| Compound | Space group | System | Theory | Remark | Result | measured |
|---|---|---|---|---|---|---|
| monoclinic Co1 Cu2 Mn3 O8 | P2/c, No. 13 | - | PBE+U | - | E_form -1.56 eV atom⁻¹ | - |
| Al4 S1 Se2 Te1 | - | two-dimensional crystal, +1% uniaxial strain in its plane, at right angles to a shortest lattice vector | PBEsol | without LO-TO splitting | highest-frequency Γ mode without LO–TO splitting 454 cm⁻¹ | - |
| trigonal Ge1 Mg1 N1 P1 | P3m1, No. 156 | +2% uniaxial strain along [11-20] | optB88-vdW | - | harmonic mean of the directional hole effective masses 0.331 m_e | - |
| monoclinic Cd2 Mo1 O7 Si1 | Cm, No. 8 | - | MACE-MPA-0 (machine-learned potential) | without LO-TO splitting | highest-frequency Γ mode without LO–TO splitting 879 cm⁻¹ | - |
| hexagonal N1 Sc1 | P6_3mc, No. 186 | on the lattice of InN | PBEsol | - | Voigt–Reuss–Hill shear modulus 52.26 GPa; Young's modulus (Voigt–Reuss–Hill average) 133.5 GPa; elastic stiffness c11 183.2 GPa; elastic stiffness c12 77.55 GPa; elastic stiffness c13 66.36 GPa | - |
| 2H-WS2 | P6_3/mmc, No. 194 | - | GFN1-xTB (tight binding) | doubtful: it relaxed to a cell whose proportions differ from the given one's by over 8% | computed minimum direct energy gap 2.151 eV | smallest direct gap 1.97 eV (roughly, as the A exciton's energy, at an unstated temperature, by spectroscopic ellipsometry, on exfoliated multilayer flakes) |
| HfO2 | Pca21 | +0.8% biaxial strain in the (010) plane | PBEsol | - | computed E_g 4.31 eV | HfO2 (phase not stated): band gap 6.0 eV (gate dielectric) |
| BSbO4 | I41/amd | - | PBE | doubtful: it includes the strain energy of another functional's geometry | E_form -1.59 eV atom⁻¹ | - |
| Li3Ni4NbO8 | C2/m | - | PBE+U | - | net spin moment 0.00 Bohr magnetons per atom | - |
| CdAl2 | P-3m1 | - | PET-OMat-S (machine-learned potential) | - | lowest optical phonon frequency at Γ (imaginary shown as negative) 46.89 cm⁻¹ | - |
| hexagonal Ge1 N2 Si1 | P-6m2, No. 187 | - | rev-vdW-DF2 | - | N(E) within ~0.2 eV of E_F 0.467 states/eV per atom; average Fermi velocity 4.955 10⁵ m/s | - |
| monoclinic Ge3 Ta4 | C2/m, No. 12 | - | PBE | - | mean distance between the Ta site and its first-shell neighbors 2.906 Å | - |